Computed values

With LDA+SOC, we obtain for ZrIrCuIn (space group F-43m) a cell volume per atom of 16.3 Å^3/atom.
With BEEF-vdW, we obtain for ordered KBr0.5I0.5 (space group R-3m) a cell volume per atom of 43.0 Å^3/atom.
With vdW-DF3-opt2, we obtain for AuTe2S (space group Cm) a cell volume per atom of 25.6 Å^3/atom.
When BNbO4 (I41/amd) is measured, the volume is 8.81 Å³/atom (diffraction). Calculations on BNbO4 (space group I-4) with LDA+U yield a cell volume per atom of 18.1 Å^3/atom.
Calculations on ordered In0.2Ga0.8P0.6As0.4 (space group R3m) with PET-OMAD-S (machine-learned potential) yield a cell volume per atom of 22.2 Å^3/atom.
With DFT-PBEsol, we obtain for Ta3Ga2 (space group P4/mbm) a cell volume per atom of 16.2 Å^3/atom.
With DFT-r2SCAN, we obtain for NbNi2 (space group P6/mmm) a cell volume per atom of 12.8 Å^3/atom.
Measurements on Zn2TiO4 (P4322) find a volume of 10.81 Å³/atom (diffraction). With MACE-MPA-0 (machine-learned potential), we obtain for Zn2TiO4 (space group P-3m1) a cell volume per atom of 12.0 Å^3/atom.
With r²SCAN+rVV10+SOC, we obtain for ordered Mo0.5W0.5Se2 (space group P-6m2) a cell volume per atom of 20.6 Å^3/atom.
Calculations on Nb3Mo (space group Fm-3m) with DFT-HSE06 yield a cell volume per atom of 17.0 Å^3/atom.
With MACE-MPA-0 (machine-learned potential), we obtain for ordered Ga0.5Al1.5NP (space group P3m1) a cell volume per atom of 15.6 Å^3/atom.
Calculations on Co2AgAl (space group P3m1) (+1% strain applied along the [1-100] axis) with SevenNet-l3i5 (machine-learned potential) yield a cell volume per atom of 13.9 Å^3/atom.
Calculations on WV3N4 (space group P3m1) with DFT-r2SCAN yield a cell volume per atom of 10.9 Å^3/atom.
Calculations on CsInBr2 (space group R-3m) (+0.75% biaxial strain parallel to (0001)) with DFT-r2SCAN yield a cell volume per atom of 42.5 Å^3/atom.
With DFT-PBEsol, we obtain for ordered Sn0.25Ge0.75 (space group R3m) (+1% biaxial strain parallel to (0001)) a cell volume per atom of 26.2 Å^3/atom.
With OFR2, we obtain for Pd3InSnBi (space group R3) a cell volume per atom of 20.3 Å^3/atom.